Calculated properties

Compound	Space group	System	Theory	Atomic volume [Å³/atom]	measured
double perovskite TiLa2MgO6	-	-	CHGNet 0.3.0 (machine-learned potential)	13	volume 12.10 Å³/atom (diffraction)
CaHBr	P4/nmm	-1% biaxial strain in the (001) plane	SevenNet-l3i5+D3(BJ) (machine-learned potential)	19	unstrained CaHBr (P4/nmm): volume 19.62 Å³/atom (diffraction)
NbTaN2	Cm	uniaxial strain ε = -1.2% along [001]	PBEsol	11	-
NiIrGeSi	Pm	biaxially strained by -0.75% in the (001) plane	rev-vdW-DF2	14	-